Computed values

DFT (LDA) run on CoNi2, (0001)-cut slab, around 12 Å thick, {111} surface in the parent cubic setting, substitutional Ru on the outermost Ni sites finished: magnetic moment = 0.54 μB per atom
r2SCAN+rVV10 run on chromium(III) oxychloride [Pmmn], isolated sheet, 3 ML finished: magnetic moment = 1.00 μB per atom
DFT (PBE) run on CoCu2 [I4/mmm], (001) surface, 16.9 Å film finished: magnetic moment = 0.56 μB per atom
WC run on TiCrO4 (010) surface [Cmmm], t_film = 6.5 Å finished: magnetic moment = 0.33 μB per atom
DFT (r2SCAN) run on GdScSi2 [Amm2] finished: magnetic moment = 1.86 μB per atom
DFT (r2SCAN) run on NiCuO4 [Imma] finished: magnetic moment = 0.17 μB per atom
rVV10 run on VSnS4 [C2/m], sheet, 1 layer finished: magnetic moment = 0.13 μB per atom
DFT (PBE) run on L10 NiPd finished: magnetic moment = 0.51 μB per atom
revPBE run on GaCo, (110)-cut slab, ~12 Å thick, outermost Ga replaced by Hf finished: magnetic moment = 0.01 μB per atom
DFT (PBEsol) run on lanthanum nickel carbide, (010)-cut slab, thickness: approx. 9 Å, indexing: ordered cell, substitution: Si for outermost C finished: magnetic moment = 0.06 μB per atom
PBE+D3(BJ) run on nickel chromate [C2/m], isolated sheet, thickness 1 layer finished: magnetic moment = 0.33 μB per atom
vdW-DF-C09 run on Fe2Co2Ni [C2/m], (001) surface, 10.9 Å film finished: magnetic moment = 1.89 μB per atom
DFT (r2SCAN) run on Heusler MnNi2Sb [Fm-3m], (110) surface, 8.4 Å film finished: magnetic moment = 1.13 μB per atom
DFT (PBEsol) run on CoPd, (100)-cut slab, approx. thickness: 8 Å, orientation: {110} (parent cubic basis) finished: magnetic moment = 1.13 μB per atom
DFT (r2SCAN) run on Cu3Au-type PtNi3 (111) surface, t_film = 6.3 Å finished: magnetic moment = 0.81 μB per atom
vdW-DF2 run on TiVO4 [Cmmm], (010) surface, 9.9 Å film finished: magnetic moment = 0.17 μB per atom
DFT (PBEsol) run on FeCrSi2 (001) surface [P2_1], t_film = 13.5 Å finished: magnetic moment = 0.29 μB per atom
DFT (LDA) run on MgCr2Se4 [Fd-3m] finished: magnetic moment = 0.86 μB per atom
DFT (PBEsol) run on MnPtAs (110) surface [F-43m], t_film = 6.3 Å finished: magnetic moment = 1.34 μB per atom
rev-vdW-DF2 run on FeB-type manganese monoboride (001) surface [Pnma], t_film = 8.1 Å finished: magnetic moment = 0.76 μB per atom
DFT (PBE) run on Heusler VMn2Al (110) surface, t_film = 8.2 Å (remark: doubtful) finished: magnetic moment = 0.76 μB per atom
DFT (r2SCAN) run on H2CrO2 [Cmc2_1] (remark: not the ground state) finished: magnetic moment = 0.80 μB per atom
DFT (PBE) run on FeAlGaF9 [P3m1] finished: magnetic moment = 0.42 μB per atom
DFT (PBE) run on ScTiBiAlO6 [R3] finished: magnetic moment = 0.07 μB per atom
DFT (LDA) run on TaMn2Al (110) surface [Fm-3m], t_film = 6.3 Å finished: magnetic moment = 0.73 μB per atom
PW91 run on L10 NiFe [P4/mmm] finished: magnetic moment = 1.62 μB per atom; vs observed: Fe0.5Ni0.5 (alloy, Fm-3m): saturation moment per atom 1.69 μB (experimental value quoted from Swartzendruber et al.)
revTPSS run on FeCo6 [R-3] finished: magnetic moment = 1.79 μB per atom
DFT (LDA) run on Ru, (001) film, about 10 Å thick, with Co for the outermost Ru finished: magnetic moment = 0.49 μB per atom
r2SCAN+rVV10 run on FePdSi4 (11-20) surface [R-3m], t_film = 3.8 Å finished: magnetic moment = 0.23 μB per atom
hybrid DFT (HSE06) run on BaEuO2 [P4/mmm] finished: magnetic moment = 1.75 μB per atom
DFT (PBEsol) run on RuCoSi2 (001) surface [P2_1], t_film = 13.7 Å finished: magnetic moment = 0.06 μB per atom
DFT (PBE) run on TiNbO4 [P21/c], (001) surface, 7.6 Å film (remark: doubtful) finished: magnetic moment = 0.17 μB per atom